FeIr4 (I4/m, #87)
functional: HISS
remark: not the ground state
volume: 13.7 Å³/atom

BeTe (beryllium telluride) (P-3m1, #164)
functional: LDA
volume: 22.0 Å³/atom

ordered Cd0.8Hg0.2Se (R3m, #160), at 8 gigapascals
functional: Stillinger-Weber (force field)
volume: 24.5 Å³/atom

RbKLiRhH6 (P3m1, #156)
functional: PET-OMAD-S (machine-learned potential)
volume: 14.3 Å³/atom

BaGeS2 (Pm, #6)
functional: optB88-vdW
volume: 27.3 Å³/atom

Sc3As2 (R-3m, #166)
functional: optB88-vdW
volume: 22.7 Å³/atom
experiment: Sc3As2 (Pnma): volume 20.49 Å³/atom (diffraction)

W8NbMo (P-1, #2)
functional: optB86b-vdW
volume: 16.0 Å³/atom

MgAs2 (I4122, #98), at 3 gigapascals
functional: PBEsol
volume: 22.2 Å³/atom

BaCdIn3 (I-4m2, #119)
functional: PET-MAD-S 1.6 (machine-learned potential)
volume: 29.3 Å³/atom

Ru3IrNi2 (P3m1)
functional: PET-OMat-S (machine-learned potential)
volume: 13.1 Å³/atom

Ru2CO (R3m, #160)
functional: LDA
volume: 10.3 Å³/atom

SbBiTeSe2 (Cm, #8)
functional: rVV10
volume: 31.4 Å³/atom